{"formula": "CoSb3", "sg": "Im-3", "xc": "revPBE", "remark": "without LO-TO splitting", "highest Γ-point phonon frequency [cm^-1]": 252, "measured": "highest zone-centre phonon = 275 cm⁻¹ (skutterudite, highest infrared-active F_u mode, far-infrared spectroscopy)"}
{"formula": "KVO3", "sg": "Pbcm", "xc": "HSEsol", "calculated band gap [eV]": 4.80, "measured": "band gap = 3.1 eV (powder, 295 K, diffuse reflectance)"}
{"formula": "H-phase CSTi2", "xc": "r2SCAN+D3", "bulk elastic modulus [GPa]": 196, "measured": "bulk modulus = 145 GPa (sound velocities)"}
{"formula": "Cs2MgGe3Se8", "sg": "P212121", "xc": "vdW-DF2", "formation energy [eV per atom]": -0.75}